Calculated properties

Within DFT-r2SCAN, orthorhombic manganese aluminum boride Mn3AlB4 in No. 47 is found to have an average volume per atom of 9 A^3/atom.
monoclinic RuO(NO3)2 in No. 14 was studied in r2SCAN+rVV10, where its average volume per atom equals 12 A^3/atom.
orthorhombic barium zirconium silicide BaZr4Si2 in No. 63 was studied in DFT-r2SCAN, where its average volume per atom equals 25 A^3/atom.
Within r2SCAN+rVV10, CaMgO2 in C2/m is found to have an average volume per atom of 12 A^3/atom.
rhombohedral barium ruthenium oxide BaRu2O5 in No. 160 was studied in DFT-r2SCAN, where its average volume per atom equals 12 A^3/atom.
W2N3 in P63/mmc (no spin) was studied in DFT-r2SCAN, where its average volume per atom equals 12 A^3/atom.
orthorhombic Ir2Au3 intermetallic in No. 59 was studied in DFT-r2SCAN, where its average volume per atom equals 16 A^3/atom.
Within DFT-r2SCAN, orthorhombic aluminum molybdenum nitride AlMo3N5 in No. 20 is found to have an average volume per atom of 10 A^3/atom.
Within DFT-r2SCAN, hexagonal Ti4PbSiC2 in No. 187 is found to have an average volume per atom of 14 A^3/atom.
monoclinic yttrium cobalt manganese oxide YCoMnO5 in No. 15 was studied in r2SCAN+U, where its average volume per atom equals 11 A^3/atom.
Within DFT-r2SCAN, monoclinic barium copper telluride Ba2CuTe3 in No. 12 is found to have an average volume per atom of 39 A^3/atom.
Within DFT-r2SCAN, ScTa6Ge in P-1 is found to have an average volume per atom of 18 A^3/atom.
tetragonal dinickel boride (Ni2B) in No. 140 was studied in DFT-r2SCAN, where its average volume per atom equals 9 A^3/atom. As measured, it has a volume of 8.82 Å³/atom (diffraction).
monoclinic hafnium titanium carbide Hf2Ti3C4 in No. 12 was studied in DFT-r2SCAN, where its average volume per atom equals 12 A^3/atom.
Within r2SCAN+rVV10, LaLuTe3 in Pnma is found to have an average volume per atom of 31 A^3/atom.
Within DFT-r2SCAN, monoclinic iron vanadium oxide FeVO3 in No. 12 is found to have an average volume per atom of 10 A^3/atom.
orthorhombic magnesium sesquicarbide (Mg2C3) in No. 58 was studied in DFT-r2SCAN, where its average volume per atom equals 13 A^3/atom.
triclinic AuSbTe3 in No. 1 was studied in r2SCAN+rVV10, where its average volume per atom equals 29 A^3/atom.
monoclinic RbAgSnBi2 intermetallic in No. 3 was studied in DFT-r2SCAN, where its average volume per atom equals 33 A^3/atom.
Within DFT-r2SCAN, rhombohedral platinum aluminum oxide Pt3AlO2 in No. 166 is found to have an average volume per atom of 12 A^3/atom.
Within DFT-r2SCAN, hexagonal vanadium ruthenium boride V5Ru3B12 in No. 187 is found to have an average volume per atom of 9 A^3/atom.
trigonal thallium bismuth tin oxide TlBiSnO6 in No. 149 was studied in DFT-r2SCAN, where its average volume per atom equals 13 A^3/atom.
Within r2SCAN+rVV10, monoclinic C3Sb5As in No. 12 is found to have an average volume per atom of 23 A^3/atom.
tetragonal titanium silicide Ti3Si in No. 86 was studied in DFT-PBEsol, where its average volume per atom equals 16 A^3/atom.
Within r2SCAN+rVV10, cubic InAl3Bi4 intermetallic in No. 215 is found to have an average volume per atom of 33 A^3/atom.
triclinic barium calcium oxide Ba3Ca2O5 in No. 1 was studied in DFT-r2SCAN, where its average volume per atom equals 19 A^3/atom.
Within DFT-r2SCAN, triclinic niobium technetium oxide Nb11Tc7O52 in No. 1 is found to have an average volume per atom of 17 A^3/atom.
Within DFT-r2SCAN, monoclinic scandium molybdenum nitride Sc3MoN4 in No. 13 is found to have an average volume per atom of 11 A^3/atom.
triclinic GaSb3O6 in No. 2 was studied in DFT-r2SCAN, where its average volume per atom equals 17 A^3/atom.
Within r2SCAN+rVV10, cubic platinum selenide Pt2Se in No. 223 is found to have an average volume per atom of 20 A^3/atom.
Within r2SCAN+rVV10, monoclinic LuVBi2 intermetallic in No. 12 is found to have an average volume per atom of 26 A^3/atom.
orthorhombic vanadium copper silicide VCuSi in No. 62 was studied in DFT-r2SCAN, where its average volume per atom equals 13 A^3/atom.